DFT results

Q: What does PET-OMat-S+D3(BJ) (machine-learned potential) give for pyrite-type MgTe2 (remark: without LO-TO splitting)?
A: The maximum zone-center phonon frequency (no LO-TO splitting) is 233 cm^-1.

Task: estimate the DFT (r2SCAN) result for Al2PAs (P3m1, #156) ((0001) in-plane biaxial strain of +1%) (remark: without LO-TO splitting).
Answer: maximum zone-center phonon frequency (no LO-TO splitting) 465 cm^-1

Task: estimate the DFT-PBE result for cubic BaF2 (Fm-3m, #225) (remark: without LO-TO splitting).
Answer: maximum zone-center phonon frequency (no LO-TO splitting) 230 cm^-1
In the lab, BaF2 (Fm-3m) shows a highest zone-centre phonon of 240.9 cm⁻¹ (fluorite, single crystal, 300 K, Raman spectroscopy).

Task: estimate the PET-OMat-S (machine-learned potential) result for rocksalt ScSb (Fm-3m, #225) (fixed ScBi cell) (remark: without LO-TO splitting).
Answer: maximum zone-center phonon frequency (no LO-TO splitting) 167 cm^-1

Task: estimate the DFT-PBE result for Ba2SbI (P4/mmm, #123) ((001) in-plane biaxial strain of +2.4%) (remark: without LO-TO splitting).
Answer: maximum zone-center phonon frequency (no LO-TO splitting) 110 cm^-1

Task: estimate the PET-OMat-S (machine-learned potential) result for GaSc2N3 (I4/mmm, #139) (fixed Sc2InN3 cell) (remark: without LO-TO splitting).
Answer: maximum zone-center phonon frequency (no LO-TO splitting) 555 cm^-1

Task: estimate the DFT-PBEsol result for Al2ScYO6 (I-42m, #121) (remark: without LO-TO splitting).
Answer: maximum zone-center phonon frequency (no LO-TO splitting) 816 cm^-1

Q: What does PBE+D3(BJ) give for Al2MgAs2 (R-3m, #166) (remark: doubtful; without LO-TO splitting)?
A: The maximum zone-center phonon frequency (no LO-TO splitting) is 433 cm^-1.

Q: What does r2SCAN+D3(BJ) give for Tl (P63/mmc) (remark: without LO-TO splitting)?
A: The maximum zone-center phonon frequency (no LO-TO splitting) is 90 cm^-1.

Q: What does r2SCAN+D3(BJ) give for Ga2TeSe (R3m, #160) ((0001) in-plane biaxial strain of -3.6%) (remark: without LO-TO splitting)?
A: The maximum zone-center phonon frequency (no LO-TO splitting) is 312 cm^-1.

Task: estimate the GFN1-xTB (tight binding) result for In2PAs (P3m1, #156) ((0001) in-plane biaxial strain of +2%) (remark: without LO-TO splitting).
Answer: maximum zone-center phonon frequency (no LO-TO splitting) 340 cm^-1

Q: What does DFT (r2SCAN) give for TiSi3O8 (C2/m, #12) (remark: without LO-TO splitting)?
A: The maximum zone-center phonon frequency (no LO-TO splitting) is 912 cm^-1.

Task: estimate the DFT-PBEsol result for ZnMgSe2 (P3m1, #156) ((0001) in-plane biaxial strain of +1.6%) (remark: without LO-TO splitting).
Answer: maximum zone-center phonon frequency (no LO-TO splitting) 286 cm^-1

Q: What does MACE-MPA-0 (machine-learned potential) give for diamond (C) (remark: without LO-TO splitting)?
A: The maximum zone-center phonon frequency (no LO-TO splitting) is 1161 cm^-1.
As measured, it has a highest zone-centre phonon of 1332 cm⁻¹ (diamond, single crystal, T2g, Raman).

Q: What does GFN1-xTB (tight binding) give for AlGa2PAs2 (Imm2, #44) (remark: without LO-TO splitting)?
A: The maximum zone-center phonon frequency (no LO-TO splitting) is 379 cm^-1.

Task: estimate the DFT (LDA) result for Ba2CsPI2 (P-6m2, #187) (remark: without LO-TO splitting).
Answer: maximum zone-center phonon frequency (no LO-TO splitting) 228 cm^-1

Task: estimate the DFT-PBEsol result for TaInC2 (P63mc, #186) (remark: without LO-TO splitting).
Answer: maximum zone-center phonon frequency (no LO-TO splitting) 827 cm^-1

Task: estimate the PET-MAD-S 1.6 (machine-learned potential) result for AlInAsSb (Pmm2, #25) ((001) in-plane biaxial strain of +2.4%) (remark: without LO-TO splitting).
Answer: maximum zone-center phonon frequency (no LO-TO splitting) 315 cm^-1

Task: estimate the PBE+D3(BJ) result for ZnSe (P4/nmm, #129) ((001) in-plane biaxial strain of -1.5%) (remark: without LO-TO splitting).
Answer: maximum zone-center phonon frequency (no LO-TO splitting) 249 cm^-1
Experimentally, unstrained ZnSe (zinc blende, F-43m) has a highest zone-centre phonon of 205 cm⁻¹ (powder, 300 K, Raman scattering).

Q: What does DFT-PBEsol give for rocksalt SrTe (-3.6% biaxial strain parallel to (111), zero out-of-plane strain) (remark: without LO-TO splitting)?
A: The maximum zone-center phonon frequency (no LO-TO splitting) is 141 cm^-1.

Q: What does DFT (r2SCAN) give for Sc2InN3 (P-3m1) (+2% biaxial strain in the (10-10) plane) (remark: without LO-TO splitting)?
A: The maximum zone-center phonon frequency (no LO-TO splitting) is 631 cm^-1.

Task: estimate the PET-OMAD-S (machine-learned potential) result for CuMgNa4 (I422, #97) (remark: without LO-TO splitting).
Answer: maximum zone-center phonon frequency (no LO-TO splitting) 237 cm^-1

Q: What does SevenNet-0 (machine-learned potential) give for PtZnSb2 (P-3m1) (remark: without LO-TO splitting)?
A: The maximum zone-center phonon frequency (no LO-TO splitting) is 228 cm^-1.

Task: estimate the MACE-MPA-0 (machine-learned potential) result for Ga2ScAlO6 (P4/mmm) (remark: without LO-TO splitting).
Answer: maximum zone-center phonon frequency (no LO-TO splitting) 755 cm^-1

Q: What does PET-OMat-S (machine-learned potential) give for Si7C3Ge4 (R3m, #160) (remark: without LO-TO splitting)?
A: The maximum zone-center phonon frequency (no LO-TO splitting) is 785 cm^-1.

Q: What does DFT-PBEsol give for ZrHf (P-6m2, #187) ((0001) in-plane biaxial strain of -1%) (remark: without LO-TO splitting)?
A: The maximum zone-center phonon frequency (no LO-TO splitting) is 137 cm^-1.

Task: estimate the DFT-PBEsol result for PaNa3F8 (I4/mmm, #139) (-1.2% [001] uniaxial strain) (remark: without LO-TO splitting).
Answer: maximum zone-center phonon frequency (no LO-TO splitting) 535 cm^-1

Task: estimate the GFN1-xTB (tight binding) result for Sn2GeSi (P-4m2, #115) ((001) in-plane biaxial strain of -1.5%) (remark: without LO-TO splitting).
Answer: maximum zone-center phonon frequency (no LO-TO splitting) 341 cm^-1

Task: estimate the SevenNet-0 (machine-learned potential) result for NbAlO4 (P-4m2, #115) (remark: without LO-TO splitting).
Answer: maximum zone-center phonon frequency (no LO-TO splitting) 700 cm^-1

Task: estimate the Tersoff (force field) result for Ge3Si5 (Amm2, #38) (-0.8% [010] uniaxial strain) (remark: without LO-TO splitting).
Answer: maximum zone-center phonon frequency (no LO-TO splitting) 507 cm^-1

Q: What does PET-MAD-S 1.6 (machine-learned potential) give for HgAg2Ge (F-43m, #216) (remark: without LO-TO splitting)?
A: The maximum zone-center phonon frequency (no LO-TO splitting) is 98 cm^-1.

Q: What does CHGNet 0.3.0 (machine-learned potential) give for hcp Mg (P63/mmc) (remark: without LO-TO splitting)?
A: The maximum zone-center phonon frequency (no LO-TO splitting) is 166 cm^-1.
As measured, Mg (P63/mmc) has a highest zone-centre phonon of 7.23 THz (hcp, 290 K, Γ3+ mode, from force-constant fit to measured phonon data).